First-principles data

crystal  space group  case  functional  average volume per atom [A^3/atom]  experiment
Nb2MoAl12  Cm, No. 8  -1% uniaxial deformation along [010]  PET-OMat-S (machine-learned potential)  16.7  -
AgGaTe2  P-4m2  -  MACE-MPA-0 (machine-learned potential)  31.8  AgGaTe2 (I-42d): volume = 29.51 Å³/atom (diffraction)
cubic V4GaS8  -  -  PET-OMAD-S (machine-learned potential)  16.6  volume = 17.34 Å³/atom (diffraction)
BaSnO3  R-3, No. 148  external pressure of 10 GPa  BLYP+D3  15.6  BaSnO3 (Pm-3m) at ambient pressure: volume = 13.87 Å³/atom (diffraction)